Computed values

PdNiCuGa (I-4m2, no. 119)
functional: TPSS
volume: 12.6 A^3/atom

rutile germanium(IV) oxide
functional: r2SCAN+D3(BJ)
volume: 9.2 A^3/atom
expt.: volume = 9.23 Å³/atom (diffraction)

Cd3WN4 (I-42m, no. 121)
functional: GGA-PBEsol
volume: 15.0 A^3/atom

NiIn2 (Fm-3m, no. 225)
functional: HSE
volume: 19.5 A^3/atom

Mg2ZrRh4In (P4/mmm, no. 123)
functional: SCAN+rVV10
volume: 15.4 A^3/atom

TiNbAu (P4/nmm, no. 129), uniaxial strain ∥ [100]: +2.4%
functional: GGA-PBEsol
volume: 16.9 A^3/atom

ordered Hg0.2Zn0.8Se0.4Te0.6 (R3m, no. 160)
functional: HISS
volume: 27.3 A^3/atom

TiNbGeC (P63mc)
functional: GGA-PBEsol
volume: 13.5 A^3/atom

Ag2GeCdCl6 (R3)
functional: GGA-PBEsol
volume: 23.4 A^3/atom

InGa4P5 (I-4)
functional: r2SCAN+rVV10
volume: 21.1 A^3/atom

Hf2Rh6C (Fm-3m)
functional: GGA-PBEsol
volume: 13.9 A^3/atom

InGaAl3As5 (Imm2)
functional: DFT-LDA
volume: 23.3 A^3/atom